At the HSE06 level, Mg<sub>4</sub>Pt<sub>2</sub>GaSn [P-6m2] (uniaxially strained by +0.5% along [1-100]) shows a density of states within about 0.2 eV of the Fermi level of 0.145 states/eV per atom.
According to PBEsol+U, cubic perovskite TlNiF<sub>3</sub> has a magnetic moment of 0.00 μB per atom. Experiment gives TlNiF3 (6H, P63/mmc) a saturation moment per atom of 0.084 μB (77 K).
At the TM level, AuSn<sub>4</sub> [I4<sub>1</sub>/a] shows a volume of 24.8 Å³ per atom. Experimentally, AuSn4 (Aea2) has a volume of 24.84 Å³/atom (diffraction).
At the LDA level, Ru<sub>2</sub>NiGa<sub>2</sub> [I4mm] (remark: doubtful: it includes the strain energy of another functional's geometry) shows a formation energy of -0.14 eV per atom.